First-principles data

DFT-r2SCAN run on TiMn2 (space group I4/mmm), no spin finished: modulus of elasticity in shear = 115 GPa, modulus of elasticity in tension = 295 GPa [measured: TiMn2 (P63/mmc): Young's modulus 217 GPa (micro-indentation at room temperature)]